Dy2TbCoAu2 (P21/m) | DFT (PBE) | formation energy: -0.62 eV atom⁻¹
Li3LaPBi (P3m1) | SevenNet-0 (machine-learned potential) | formation energy: -0.85 eV atom⁻¹
B3 zinc oxide | HSE06@PBE | theoretical E_g^dir: 2.403 eV [lab value: band gap = 3.27 eV (zinc blende)]
α-zirconium | DFT (PBEsol) | basal-plane ρλ: 15.08 10⁻¹⁶ Ω m² | out-of-plane (c-axis) ρλ product: 9.598 10⁻¹⁶ Ω m² | Poisson's ratio (Hill): 0.355 | polycrystalline longitudinal sound velocity: 4.576 km s⁻¹ | polycrystalline transverse sound velocity: 2.169 km s⁻¹ | Debye characteristic temperature from elastic data: 257.4 K [lab value: Poisson's ratio = 0.35 (α), longitudinal speed of sound = 4.65 km/s (polycrystal, 293 K), transverse speed of sound = 2250 m/s (hexagonal, 298 K), Debye temperature = 290 K (hexagonal)]
TiMo3 (Cmmm) | SevenNet-l3i5 (machine-learned potential) | average volume per atom: 16.0 A^3/atom
hexagonal Laves phase YOs2, under biaxial strain of -3% in the (0001) plane | DFT (PBEsol) | average volume per atom: 16.9 A^3/atom
3R-gallium selenide, under biaxial strain of -0.75% in the (0001) plane | PBEsol0 | theoretical electronic band gap: 2.28 eV [lab value: unstrained GaSe (R3m): band gap = 2.0 eV]
ordered Hf0.75Zr0.25O2 (Pmm2), uniaxially strained by +3% along [010] | DFT (PBE) | unit-cell edge length a: 3.534 Å | lattice constant b: 7.409 Å | cell length c: 5.236 Å | crystal density: 9.141 g cm⁻³ | mean distance to the closest neighbouring atom: 2.065 Å | shortest O–X distance (X in the first shell): 2.048 Å
ordered W0.5Mo0.5O3 (Imma) | PET-OMAD-S (machine-learned potential) | average volume per atom: 13.9 A^3/atom
nickel (Ni) | DFT (PBEsol) (remark: doubtful) | direction-averaged Drude plasma frequency: 7.203 eV [lab value: plasma energy = 4.88 eV (Drude fit by eye to infrared optical constants)]
InGa2P3 (I-4m2), uniaxially strained by -3.6% along [100] | r2SCAN+D3(BJ) (remark: without LO-TO splitting) | top zone-centre optical mode: 381 1/cm
BeHg2Cd2Te5 (R3m) | PET-OMAD-S (machine-learned potential) | min. optical phonon freq. at Γ (imag. as negative): 16.02 1/cm
hcp Rh (P63/mmc), -1% uniaxial strain along [0001] | PET-OMAD-S (machine-learned potential) | average volume per atom: 13.4 A^3/atom [lab value: unstrained Rh (Fm-3m): volume = 13.75 Å³/atom (diffraction)]
ScBi2AlO6 (R3) | vdW-DF-C09 | min. optical phonon freq. at Γ (imag. as negative): 102.3 1/cm
ordered Hg0.5Zn0.5O (P3m1) | HSE06+D3(BJ) | theoretical electronic band gap: 0.39 eV
IrPt3Ge2Si2 (Pm), under biaxial strain of +3% in the (001) plane | revPBE | theoretical electronic band gap: 0.00 eV
In5GaAs2P4 (P1), [010] axis strained by -3%, remaining dimensions unchanged | DFT (PBEsol) | theoretical electronic band gap: 0.42 eV
ilmenite-type manganese metastannate (R-3) | PBE+U | largest on-site spin moment: 4.620 μB
ordered K0.6Na0.4Cl (Immm) | DFT (PBEsol) | average volume per atom: 26.8 A^3/atom
Be2Cd4SeTe5 (Pmm2) | DFT (PBEsol) | average volume per atom: 28.9 A^3/atom
ZrNbN2 (P4/mmm), uniaxially strained by -1% along [110] | DFT (PBE) | theoretical electronic band gap: 0.00 eV
Zr2Mo3C3Sn2 (P3m1), at 3 GPa | DFT (PBE) | average volume per atom: 17.7 A^3/atom
rock salt indium nitride (Fm-3m) | WC | density of states N(E) averaged over approximately E_F ± 0.2 eV: 0.047 states/eV per atom | G_H: 106.3 GPa | VRH Young's modulus: 264.4 GPa | elastic stiffness c11: 287.5 GPa | elastic stiffness c12: 114.2 GPa | elastic stiffness c44: 121.9 GPa
Li2Fe3TeO8 (P63mc), biaxially strained by +4.5% in the (0001) plane, cell otherwise fixed | MACE-MPA-0 (machine-learned potential) | strain energy: 35.08 meV/atom | average in-plane stress (tensile positive): 10.40 GPa
Mn2NiO3 (P-3m1) | DFT (PBE) | elastic stiffness c44: 46.35 GPa | largest on-site spin moment: 3.950 μB | Poisson's ratio (Hill): 0.351 | polycrystalline longitudinal sound velocity: 6.292 km s⁻¹ | polycrystalline transverse sound velocity: 3.013 km s⁻¹ | Debye characteristic temperature from elastic data: 464.4 K
Sr2Ti2Sb2OF2 (I4/mmm), fixed Sr2Ti2As2OF2 cell | r2SCAN meta-GGA | density of states N(E) averaged over approximately E_F ± 0.2 eV: 0.382 states/eV per atom
SiSSe (P3m1) | PET-OMat-S+D3(BJ) (machine-learned potential) | elastic stiffness c44: 9.65 GPa | Poisson's ratio (Hill): 0.284
Ga3AlIn2N6 (P31m) | GFN1-xTB (tight binding) (remark: without LO-TO splitting) | top zone-centre optical mode: 521 1/cm
Ge3SSeTe (Imm2) | PET-OMat-S (machine-learned potential) (remark: without LO-TO splitting) | top zone-centre optical mode: 231 1/cm
Hf2TiN3 (C2/m), uniaxially strained by -3% along [001] | PET-OMAD-S (machine-learned potential) | strain energy: 10.73 meV/atom | uniaxial stress (tension positive): -10.70 GPa
HgBa2MnO4 (P4/mmm) | DFT (PBEsol) | density of states N(E) averaged over approximately E_F ± 0.2 eV: 0.195 states/eV per atom | spin polarisation near the Fermi level: 71.68 % | largest on-site spin moment: 2.587 μB
perovskite lanthanum indate, under biaxial strain of -1% in the (001) plane | DFT (PBE) | strain energy: 2.050 meV/atom | average in-plane stress (tensile positive): -2.104 GPa